Task: estimate the PBE+SOC result for Nb.
Answer: density of states within about 0.4 eV of the Fermi level 1.409 states/eV per atom

Task: estimate the LDA result for TiVCo4Sn2 [P4/mmm] ((1+1) SL) (remark: doubtful).
Answer: density of states within about 0.4 eV of the Fermi level 0.928 states/eV per atom and spin polarisation near the Fermi level 10.50 %

Task: estimate the GGA-PBEsol result for SbAlNAs [P3m1] (remark: doubtful).
Answer: density of states within about 0.4 eV of the Fermi level 0.130 states/eV per atom

Q: What does GGA-PBE give for RuPd [P-3m1] ((3+3) SL)?
A: The density of states within about 0.4 eV of the Fermi level is 1.228 states/eV per atom, the Drude plasma energy (mean over directions) is 6.042 eV, the Drude plasma energy (in the basal plane) is 6.740 eV, the Drude plasma energy (along c) is 4.318 eV, the resistivity times mean free path, ρλ (mean over directions) is 6.170 10⁻¹⁶ Ω m² and the resistivity times mean free path, ρλ (in the basal plane) is 5.001 10⁻¹⁶ Ω m².

Task: estimate the PBEsol+SOC result for Ag.
Answer: density of states within about 0.4 eV of the Fermi level 0.276 states/eV per atom

Task: estimate the GGA-PBE result for CoPtPdNi [Pmmm].
Answer: density of states within about 0.4 eV of the Fermi level 1.334 states/eV per atom, spin polarisation near the Fermi level -60.14 % and largest spin moment on one atom 1.913 μB

Task: estimate the PBE+SOC result for ZnTiCSe [Pmm2].
Answer: density of states within about 0.4 eV of the Fermi level 0.181 states/eV per atom

Q: What does optB88-vdW give for HfSn3Se4S4 [Cm] ((2+2) SL) (remark: doubtful)?
A: The density of states within about 0.4 eV of the Fermi level is 0.140 states/eV per atom.

Q: What does SCAN give for TaSiC2 [P6_3mc]?
A: The density of states within about 0.4 eV of the Fermi level is 0.310 states/eV per atom.

Q: What does GGA-PBEsol give for cubic perovskite BaGeO3 (remark: doubtful)?
A: The density of states within about 0.4 eV of the Fermi level is 0.051 states/eV per atom.

Task: estimate the BLYP result for MnCoPtNi [Pmmm].
Answer: density of states within about 0.4 eV of the Fermi level 1.182 states/eV per atom, spin polarisation near the Fermi level -28.26 % and largest spin moment on one atom 3.363 μB

Q: What does PBE+D3(BJ) give for VGeSe4 [P-3m1] ((2+2) SL) (remark: doubtful: the average over energy may be far from the value at the Fermi level itself, and can even change the other way)?
A: The density of states within about 0.4 eV of the Fermi level is 0.507 states/eV per atom.

Task: estimate the r²SCAN result for HfZrCN [P3m1] ((1+1) SL).
Answer: density of states within about 0.4 eV of the Fermi level 0.297 states/eV per atom

Q: What does PW91 give for GdN [Fm-3m]?
A: The density of states within about 0.4 eV of the Fermi level is 0.064 states/eV per atom, the spin polarisation near the Fermi level is 65.58 % and the largest spin moment on one atom is 7.122 μB.
In experiments on GdN (Fm-3m), the ordered moment is 7 μB (film, 79.4 nm, for Gd, SQUID saturation magnetisation).

Q: What does rVV10 give for TaNbCTe [Imm2] (remark: doubtful: the average over energy may be far from the value at the Fermi level itself, and can even change the other way)?
A: The density of states within about 0.4 eV of the Fermi level is 0.404 states/eV per atom.

Q: What does PBE+D3(BJ) give for ZrSnS2SeTe [P3m1] (2 + 2 superlattice)?
A: The density of states within about 0.4 eV of the Fermi level is 0.233 states/eV per atom.